Simulation summary

With DFT (r2SCAN), we obtain for WP in P-6m2 an electronic DOS in a window of about ±0.2 eV centered on the Fermi energy of 0.363 states/eV per atom, an average Fermi velocity of 7.037 10⁵ m/s, a modulus of rigidity (Hill average) of 156.9 GPa, a Hill Young's modulus EH of 390.3 GPa, a stiffness matrix element C11 of 400.8 GPa and a stiffness matrix element C12 of 136.7 GPa.

With DFT (PBE), we obtain for rhombohedral Ge₂Si₃C₃Sn₂ in R3m, #160 (+0.8% (0001) biaxial strain) an electronic DOS in a window of about ±0.2 eV centered on the Fermi energy of 0.109 states/eV per atom, an energy difference ΔE with respect to the unstrained lattice of 1.502 meV/atom and a mean in-plane stress (negative in compression) of 1.760 GPa.

Calculations on monoclinic ordered Sn₀.₅Si₂.₅C in Cm, #8 with DFT (PBE) yield an electronic DOS in a window of about ±0.2 eV centered on the Fermi energy of 0.089 states/eV per atom.

With vdW-DF-cx, we obtain for TiIr3Si3Ge in Pm an electronic DOS in a window of about ±0.2 eV centered on the Fermi energy of 0.477 states/eV per atom.

With revPBE, we obtain for InGa3As2Sb2 in Pm (remark: doubtful) an electronic DOS in a window of about ±0.2 eV centered on the Fermi energy of 0.060 states/eV per atom.

Calculations on α-bismuth ferrite (-4.5% (0001) biaxial strain) with RPBE (remark: not the ground state) yield an electronic DOS in a window of about ±0.2 eV centered on the Fermi energy of 0.568 states/eV per atom, a spin polarization around the Fermi energy of -61.61 % and a largest local magnetic moment (spin contribution) of 2.873 μB. In experiments on BiFeO3 (R3c), the ordered moment is 3.9 μB (for Fe, give or take 0.2, including the spin that spreads onto neighbouring oxygen, at 5 K, by inelastic neutron scattering, on a single crystal).

With DFT (PBE), we obtain for orthorhombic WTa₂CN₂ in Amm2, #38 (uniaxial strain ∥ [010]: +3%) an electronic DOS in a window of about ±0.2 eV centered on the Fermi energy of 0.155 states/eV per atom, an energy difference ΔE with respect to the unstrained lattice of 12.99 meV/atom and a uniaxial tensile stress (negative in compression) of 11.95 GPa.

With DFT (PBEsol), we obtain for a free-standing 2D crystal of iron(II) selenide (remark: doubtful) an electronic DOS in a window of about ±0.2 eV centered on the Fermi energy of 0.700 states/eV per atom.

Calculations on YZrPt2 in Amm2 with DFT (PBEsol) yield an electronic DOS in a window of about ±0.2 eV centered on the Fermi energy of 0.683 states/eV per atom and an average Fermi velocity of 3.801 10⁵ m/s.

Calculations on beta-diniobium nitride in P-31m, #162 (-3.6% (0001) biaxial strain) with DFT-LDA (remark: doubtful: the k-mesh, or the interpolation on it, may be too coarse) yield an electronic DOS in a window of about ±0.2 eV centered on the Fermi energy of 0.372 states/eV per atom.

With DFT (PBEsol), we obtain for orthorhombic NiIrSi₂ in Pmn2₁, #31 (+3% (001) biaxial strain) an electronic DOS in a window of about ±0.2 eV centered on the Fermi energy of 0.205 states/eV per atom, an energy difference ΔE with respect to the unstrained lattice of 23.96 meV/atom and a mean in-plane stress (negative in compression) of 9.390 GPa.

Calculations on trigonal Zn₃Se₂Te in P-3m1, #164 with MS2 yield an electronic DOS in a window of about ±0.2 eV centered on the Fermi energy of 0.235 states/eV per atom.

Calculations on Heusler Ru2HfSn in Fm-3m with AM05 yield an electronic DOS in a window of about ±0.2 eV centered on the Fermi energy of 0.115 states/eV per atom, a modulus of rigidity (Hill average) of 121.8 GPa, a Hill Young's modulus EH of 308.3 GPa, a stiffness matrix element C11 of 376.7 GPa, a stiffness matrix element C12 of 139.9 GPa and a stiffness matrix element C44 of 124.2 GPa.

With DFT (PBE), we obtain for tetragonal NiPtCo₂Fe₂ in P4mm, #99 (-2.4% (001) biaxial strain) an electronic DOS in a window of about ±0.2 eV centered on the Fermi energy of 0.838 states/eV per atom, a spin polarization around the Fermi energy of -59.87 %, a largest local magnetic moment (spin contribution) of 2.800 μB, an energy difference ΔE with respect to the unstrained lattice of 6.892 meV/atom and a mean in-plane stress (negative in compression) of -3.065 GPa.

With DFT (PBEsol), we obtain for B11 CuTi (P = 15 GPa) an electronic DOS in a window of about ±0.2 eV centered on the Fermi energy of 0.549 states/eV per atom, an average Fermi velocity of 4.162 10⁵ m/s and a melting point of 1407 K. Measurements on CuTi (δ, CuTi type, P4/nmm) at ambient pressure find a melting point of 984 °C (congruent).

With vdW-DF-C09, we obtain for CoCu in R-3m an electronic DOS in a window of about ±0.2 eV centered on the Fermi energy of 1.032 states/eV per atom, an average Fermi velocity of 3.268 10⁵ m/s, a spin polarization around the Fermi energy of -64.02 % and a largest local magnetic moment (spin contribution) of 1.445 μB.